PW91 predicts that trigonal ordered Bi2Se0.75S0.25 (P3m1) has a near-Fermi-level density of states (DOS, window half-width ≈ 0.4 eV) of 0.449 states/eV per atom.
rigid-ion Morse (force field) gives orthorhombic ordered Sn0.5Ge0.5O2 (Cmmm) (uniaxial strain ε = +2% along [001]) a strain energy E_s of 4.697 meV per atom and a tension-positive uniaxial stress of 6.994 GPa.
DFT-LDA gives hexagonal SbNbAs2Br2 (P-6m2) (remark: doubtful: it includes the strain energy of another functional's geometry) a formation energy from the elements of -0.26 eV per atom.
DFT (PBE) gives corundum-type In2O3 (uniaxial strain ε = -3% along [0001]) a hole effective mass (harmonic mean over directions) of 2.683 m_0.
DFT (PBE) predicts that beta-TaRu has a near-Fermi-level density of states (DOS, window half-width ≈ 0.2 eV) of 1.559 states/eV per atom and a Fermi velocity averaged over the Fermi surface of 3.337 10⁵ m/s.
PBEsol+D3(BJ) gives BiSbSeTe2 (P21/m) (+2.4% biaxial strain in the (010) plane, other dimensions held) (remark: doubtful: the gap is so narrow that the bands may be crossed or inverted) a calculated E_g^dir of 0.272 eV.
optB88-vdW gives hexagonal ordered Ti2In0.5Al0.5O (P-6m2) a near-Fermi-level density of states (DOS, window half-width ≈ 0.2 eV) of 0.672 states/eV per atom.
DFT (PBEsol) predicts that trigonal ordered HgS0.5Te0.5 (P3m1) has a V/N of 30.0 A^3/atom.
DFT (PBEsol) predicts that baddeleyite-type HfO2 (under uniaxial strain of -3% in the [001] direction, other dimensions fixed) has a tension-positive uniaxial stress of -7.345 GPa.
PET-OMat-S (machine-learned potential) gives cubic InTlK2 (F-43m) a shear modulus (VRH average) of 3.19 GPa, a Hill Young's modulus E_H of 8.85 GPa, a second-order elastic constant C11 of 18.86 GPa, a second-order elastic constant C12 of 10.51 GPa, a second-order elastic constant C44 of 2.66 GPa and a VRH Poisson's ratio of 0.389.
RPBE predicts that HfVO4 (P-4m2) has a maximum spin magnetic moment on a single atom of 1.065 μ_B.
Experimentally, unstrained Al3Zr (I4/mmm) has a volume of 17.26 Å³/atom (diffraction). r2SCAN meta-GGA predicts that tetragonal Al3Zr ((001) in-plane biaxial strain of -1%) has a V/N of 17.0 A^3/atom.